r²SCAN gives ordered Sn<sub>0.25</sub>Si<sub>0.25</sub>Ge<sub>0.5</sub> (space group Pm) a density of states N(E) averaged over approximately E<sub>F</sub> ± 0.2 eV of 0.018 states/eV per atom.

PBEsol predicts that CuGe<sub>4</sub>S<sub>2</sub>Se<sub>3</sub> (space group R3m) has a lowest zone-center optical phonon frequency (negative if imaginary) of 26.26 cm-1.

r2SCAN+D3(BJ) gives CuGaS<sub>4</sub>Zn<sub>2</sub> (space group I-42m) an average volume per atom of 18.8 Å³ per atom. As measured, it has a volume of 19.03 Å³/atom (299 K, diffraction).

r2SCAN+rVV10 gives Al<sub>2</sub>Lu<sub>3</sub>O<sub>2</sub>Y<sub>3</sub> (space group Fmmm) (remark: doubtful: the cell and its end members may not have kept one structure) an alloy formation enthalpy from the Pm-3m parent compounds Y<sub>3</sub>AlO and Lu<sub>3</sub>AlO of 1.422 meV per atom.

PBEsol gives coesite (O<sub>2</sub>Si) (space group C2/c) (+2.4% biaxial strain in the (100) plane, other dimensions held) a low-frequency dielectric constant of 5.3. In the lab, unstrained O2Si (amorphous, fused silica) shows a static permittivity of 4 (DC).

PBEsol predicts that MgCu4P2 (space group P42/mnm) (-2.4% biaxial strain in the (001) plane, other dimensions held) has a lowest zone-center optical phonon frequency (negative if imaginary) of 88.62 cm-1.

SCAN predicts that Nb<sub>3</sub>Pd (space group Pm-3n) has a density of states N(E) averaged over approximately E<sub>F</sub> ± 0.4 eV of 1.083 states/eV per atom.

HSE06 gives ordered Mg<sub>0.75</sub>Zn<sub>0.25</sub>O (space group Pmmm) an average volume per atom of 9.4 Å³ per atom.

PET-OMAD-S (machine-learned potential) gives LiTi<sub>2</sub> (space group I4/mmm) a lowest zone-center optical phonon frequency (negative if imaginary) of 172.2 cm-1.

r²SCAN gives Al<sub>2</sub>Mg<sub>6</sub>Sr (space group P4/mmm) a density of states N(E) averaged over approximately E<sub>F</sub> ± 0.2 eV of 0.350 states/eV per atom.

optB88-vdW predicts that Ca<sub>2</sub>O<sub>8</sub>Sn<sub>3</sub> (space group C2/m) has a computed band-gap energy of 2.28 eV.

rev-vdW-DF2 predicts that MnNiPdSe<sub>6</sub> (space group P312) (remark: not the ground state) has a computed band-gap energy of 0.00 eV.

r²SCAN gives MgIr2In (space group P4/mmm) a density of states N(E) averaged over approximately E<sub>F</sub> ± 0.2 eV of 0.269 states/eV per atom, an avg. Fermi velocity v<sub>F</sub> of 9.095 10⁵ m/s, an orientationally averaged unscreened plasma frequency of 6.428 eV, an in-plane Drude plasma frequency of 6.392 eV, a Drude plasma frequency for light polarized along c of 6.501 eV and a ⟨ρλ⟩ (orientational average) of 11.69 10⁻¹⁶ Ω m².

MACE-MPA-0 (machine-learned potential) predicts that In<sub>2</sub>MgRh<sub>3</sub> (space group P-3m1) has an elastic constant C<sub>44</sub> of 50.05 GPa, a Poisson's ratio (Voigt–Reuss–Hill average) of 0.309, a longitudinal sound velocity v<sub>l</sub> (polycrystalline) of 4.723 km s⁻¹, an isotropic aggregate V<sub>S</sub> of 2.485 km s⁻¹ and a θ<sub>D</sub> from elastic constants of 324.9 K.

PBEsol gives CdZn5SSe5 (space group Cm) (+1.2% shear strain between [001] and [010]) a strain energy of 0.234 meV per atom and a stress in shear of 0.276 GPa.

r²SCAN predicts that SrInAgSe3 (space group Cmcm) (on the lattice of SrYAgSe3) (remark: without LO-TO splitting) has an ω<sub>max</sub>(Γ) of 180 cm-1.

HSE06 predicts that AuIn<sub>2</sub>Pd<sub>2</sub>Sb (space group R-3m) has a density of states N(E) averaged over approximately E<sub>F</sub> ± 0.2 eV of 0.382 states/eV per atom.

PBEsol gives 2H-CuO<sub>2</sub>Sc (-1% uniaxial strain along [0001]) a low-frequency dielectric constant of 13.5.

RPA@r2SCAN gives Mg<sub>4</sub>N<sub>6</sub>NbTa (space group Cm) (remark: doubtful: the cell and its end members may not have kept one structure) an alloy formation enthalpy from the Cmc21 parent compounds Mg<sub>2</sub>TaN<sub>3</sub> and Mg<sub>2</sub>NbN<sub>3</sub> of 19.28 meV per atom.

HSE06 predicts that Sc<sub>2</sub>SnTe (space group R3m) has a density of states N(E) averaged over approximately E<sub>F</sub> ± 0.2 eV of 0.174 states/eV per atom and an avg. Fermi velocity v<sub>F</sub> of 4.182 10⁵ m/s.

PBEsol gives K2Na2Cd4BiAs3 (space group I4mm) an E<sub>form</sub> of -0.33 eV/atom.

HSE06 gives H<sub>6</sub>Rb<sub>2</sub>Sn (space group P-3m1) a lowest zone-center optical phonon frequency (negative if imaginary) of 64.80 cm-1.

HSE06 gives Ba<sub>2</sub>GeZn (space group Fm-3m) (remark: without LO-TO splitting) an ω<sub>max</sub>(Γ) of 104 cm-1.

HSE06 predicts that O<sub>4</sub>Pb<sub>3</sub> (space group P2<sub>1</sub>/c) (remark: doubtful: it includes the strain energy of another functional's geometry) has an E<sub>form</sub> of -0.94 eV/atom. When O4Pb3 (red lead, P42/mbc) is measured, the formation enthalpy is -171.7 kcal/mol (298 K).